When the (11-20) surface of KYS2 in R-3m, rhombohedral (6.1 Å film) is calculated with HSE06@PBE, the theoretical E_g (direct) is 3.048 eV.
When the (10-10) surface of wurtzite GaP in P63mc (10.1 Å film) is calculated with HSE06@PBE, the theoretical E_g (direct) is 2.240 eV. In the lab, GaP (P63mc) shows a band gap of 2.19 eV (nanostructure, film, 10 K, photoluminescence excitation).
We ran PBE+D3 on CdBiO2Cl in P21/m, monoclinic and found that its mean atomic volume is 19.8 Å³/atom. When CdBiO2Cl (P21/m) is measured, the volume is 18.65 Å³/atom (293 K, diffraction).
We ran PBE on Sr2TiSnO6 in I4/m, tetragonal and found that its average ε_∞ is 4.998, its long-wavelength index of refraction (isotropic average) is 2.236 and its birefringence (n_e − n_o) is 0.018.
We ran r²SCAN on the (010) surface of Ga3AlN3P in Cm, monoclinic (5.0 Å film) and found that its surface energy γ is 1.17 J m-2.
When the (010) surface of CdZn2O3 in Imm2, orthorhombic (15.0 Å film) is calculated with PBEsol, the average nearest-neighbor distance is 1.978 angstrom, the vertical distance between the film's topmost and bottommost nuclei is 13.68 angstrom and the shortest interatomic distance is 1.858 angstrom.
We ran r²SCAN on the (100) surface of lutetium nickel borocarbide in I4/mmm, tetragonal (5.1 Å film) and found that its average nearest-neighbor distance is 1.817 angstrom, its vertical distance between the film's topmost and bottommost nuclei is 3.638 angstrom and its shortest interatomic distance is 1.444 angstrom.
We ran GLLB-SC on CuI in P4/nmm and found that its theoretical E_g (direct) is 3.143 eV. When CuI (F-43m) is measured, the band gap is 2.95 eV.
When a sheet of Bi3SbTe6 in Cm (1 layer) is calculated with MACE-MPA-0+D3(BJ) (machine-learned potential), the enthalpy of formation is -0.13 eV per atom.
We ran PBEsol on the (110) surface of chalcopyrite copper gallium diselenide (5.9 Å film) and found that its surface energy γ is 0.40 J m-2.
We ran PBEsol+D3(BJ) on ordered AlSb0.75P0.25 in P-43m, cubic and found that its theoretical largest energy gap near the Fermi level is 0.733 eV and its theoretical HOMO-LUMO gap is 0.733 eV.
We ran HSE06 on neutral V(Pb) in a sheet of PbSiCTe (36-atom cell) (remark: doubtful: the k-mesh, or the interpolation on it, may be too coarse) and found that its net spin magnetic moment per cell is 2 Bohr magnetons and its largest local magnetic moment (spin contribution) is 0.297 Bohr magnetons.
When a neutral Zr-on-Hf antisite in HfZrO4 in I41/a (24-atom cell) is calculated with LDA, the theoretical largest energy gap near the Fermi level is 4.122 eV and the theoretical HOMO-LUMO gap is 4.122 eV.
When the (101) surface of Th2Al in I4/mcm, tetragonal (13.5 Å film) is calculated with LDA, the DOS within ~0.2 eV of E_F is 1.225 states/eV per atom.
We ran LDA on the (11-20) surface of yttrium orthoaluminate in R-3c, rhombohedral (7.9 Å film) and found that its CBM depth below vacuum is 2.68 eV.
When the (11-20) surface of ordered Sn0.25Si0.75C in P3m1, trigonal (8.0 Å film) is calculated with r²SCAN (remark: doubtful: it includes the strain energy of another functional's geometry), the surface energy γ is 2.16 J m-2.
We ran MACE-MPA-0 (machine-learned potential) on the (11-20) surface of CdAg in P-6m2, hexagonal (7.5 Å film) and found that its surface energy γ is 0.65 J m-2.
When a (100) film of Ga2O3 (about 12 Å thick, with Al for the outermost Ga) is calculated with LDA, the valence band maximum below the vacuum level is 7.09 eV.
When the (110) surface of chalcopyrite ZnSiP2 in I-42d (5.7 Å film) is calculated with PW91, the theoretical E_g (direct) is 0.349 eV. When bulk ZnSiP2 (I-42d) is measured, the smallest direct gap is 3.03 eV (80 K, thermoreflection).
We ran PBEsol on the (11-20) surface of zinc silicon nitride in R3m, rhombohedral (4.6 Å film) and found that its surface energy γ is 1.54 J m-2.
When the (001) surface of ordered RuGe0.5Si0.5 in P21, monoclinic (9.5 Å film) is calculated with PBEsol, the WF is 4.64 eV.
When Mo(Nb) (site 2 of 4) in ordered Ta0.25Nb0.75Sb in Cm, monoclinic (1 in 12) is calculated with PBE, the unit cell dimension a is 7.468 angstrom, the b lattice parameter is 7.481 angstrom, the cell parameter along the c axis is 12.79 angstrom, the mean dopant–neighbour distance over the 6 closest atoms is 2.784 angstrom and the volume change per atom is -0.536 %.
When cadmium germanium nitride in R3m, rhombohedral is calculated with PBE (remark: doubtful), the DOS within ~0.4 eV of E_F is 0.120 states/eV per atom.
We ran PBE on the (010) surface of TaNbO5 in Cm, monoclinic (9.6 Å film) and found that its CBM depth below vacuum is 4.04 eV.